Task: estimate the mBJ+SOC result for lithium tantalate (LiTaO3) (Pm-3m).
Answer: electron effective mass 0.51 electron masses

Task: estimate the r²SCAN+SOC result for Pd3 V1 (Pm-3m) ([001] axis strained uniaxially by +3%) (remark: doubtful: the cells may be in different spin or electronic states, so their differences needn't come from the stated change).
Answer: magnetic moment 0.35 μB per atom

Task: estimate the r2SCAN result for Ga1 Sb1 Sc2 (Cmcm) ([001] axis strained uniaxially by -2.4%).
Answer: mean transverse strain 0.652 %

Task: estimate the r²SCAN+rVV10 result for ordered TiSe0.5S0.5 (P-3m1).
Answer: density of states within about 0.4 eV of the Fermi level 0.638 states/eV per atom

Task: estimate the r2SCAN result for Rb3CrO4 (I-42m).
Answer: largest spin moment on one atom 0.939 μB and median energy of the optical transitions 7.111 eV

Q: What does PBEsol give for BaSnV2O8 (P-3m1)?
A: The lowest optical phonon at the zone centre (negative if imaginary) is -41.00 cm⁻¹, the mean electronic relative permittivity is 3.625, the long-wavelength refractive index (mean over directions) is 1.904 and the birefringence (extraordinary less ordinary index) is -0.062.

Q: What does GLLB-SC give for caesium hexafluorobromate (CsBrF6) (R-3m) (remark: doubtful)?
A: The electron effective mass is 3.74 electron masses.

Task: estimate the PBEsol result for high-pressure orthorhombic iron tetraphosphide.
Answer: volume 13.7 Å³ per atom
Measurements on it find a volume of 14.13 Å³/atom (diffraction).

Q: What does HSE06 give for Co6 Nb1 V1 (P-6m2) (remark: doubtful: it includes the strain energy of another functional's geometry)?
A: The formation energy is 0.39 eV per atom.

Q: What does AM05 give for Sc2AsSb (P63/mmc)?
A: The density of states within about 0.2 eV of the Fermi level is 0.280 states/eV per atom.

Q: What does r²SCAN+D3(BJ) give for tantalum diselenide (TaSe2) (R-3m) (-1.6% (0001) biaxial strain)?
A: The lattice constant a is 3.426 Å, the lattice constant c is 19.35 Å, the density is 8.584 g/cm³, the mean distance to the nearest neighbour is 2.583 Å, the shortest distance from Se to its first shell of neighbours is 2.583 Å and the longest distance from Se to its first shell of neighbours is 2.583 Å.
When unstrained TaSe2 (3R, R-3m) is measured, a = 3.428, c = 19.1 Å (phase reported at Ta excess x 0.03-0.25). When unstrained TaSe2 (CdCl2 type, R-3m) is measured, the density is 8.593 g/cm³ (powder, X-ray density).

Task: estimate the rVV10 result for C5H8F4N2O (C2/c) (at 2 GPa).
Answer: theoretical band gap 3.56 eV

Q: What does PBEsol give for YbLa2O4I (P4/mmm)?
A: The elastic constant C44 is 15.36 GPa, the Poisson's ratio (Hill average) is 0.285, the longitudinal speed of sound in a polycrystal is 3.663 km/s, the transverse speed of sound in a polycrystal is 2.009 km/s and the elastic Debye temperature is 249.3 K.

Task: estimate the PBEsol result for Ba2SnGeO6 (P4/mmm).
Answer: volume 13.0 Å³ per atom

Task: estimate the HSE06 result for Li2 Mg1 Sn1 Te4 (I-4).
Answer: theoretical band gap 2.04 eV

Task: estimate the HSE06 result for Cd1 Mg1 O6 Zn4 (P3m1).
Answer: theoretical smallest direct gap 1.779 eV and hole mass (harmonic mean over directions) 1.029 m_e

Task: estimate the r2SCAN result for Al3 In3 P5 Sb1 (P3m1) (-1.5% (10-10) biaxial strain).
Answer: density of states within about 0.4 eV of the Fermi level 0.065 states/eV per atom, energy relative to the unstrained cell 4.739 meV/atom and mean in-plane stress, positive in tension -2.107 GPa

Q: What does LDA give for Fe3 Ir1 Si4 (R3)?
A: The density of states within about 0.2 eV of the Fermi level is 0.752 states/eV per atom, the spin polarisation near the Fermi level is 25.73 % and the largest spin moment on one atom is 0.359 μB.

Task: estimate the DD-RSH-CAM result for As1 O8 Sb1 Sr1 Zr1 (Cm).
Answer: theoretical band gap 6.91 eV

Task: estimate the GFN1-xTB (tight binding) result for Pd12 W1 (Im-3).
Answer: shear modulus (Hill average) 41.32 GPa, Young's modulus (Hill average) 113.0 GPa, elastic constant C11 196.4 GPa, elastic constant C12 115.0 GPa, elastic constant C44 41.73 GPa and Poisson's ratio (Hill average) 0.367

Task: estimate the PBEsol result for Cr3S4 (R-3).
Answer: volume 15.5 Å³ per atom
Experimentally, Cr3S4 (C2/m) has a volume of 15.71 Å³/atom (diffraction).

Task: estimate the LMBJ result for Ga2S3 (Cm) (+1.6% uniaxial strain along [001]) (remark: doubtful).
Answer: hole mass (harmonic mean over directions) 1.371 m_e

Task: estimate the PBEsol result for C2 Lu3 (P-3m1).
Answer: bulk modulus 62 GPa

Q: What does r²SCAN-L give for F1 H6 N1 Si1 (R3m)?
A: The onset of strong absorption (10 per μm) is 6.737 eV, the reflectance at 589 nm is 4.859 %, the refractive index at 589 nm is 1.566, the extinction coefficient at 589 nm is 0.000, the refractive index at 193 nm is 1.953 and the extinction coefficient at 193 nm is 0.097.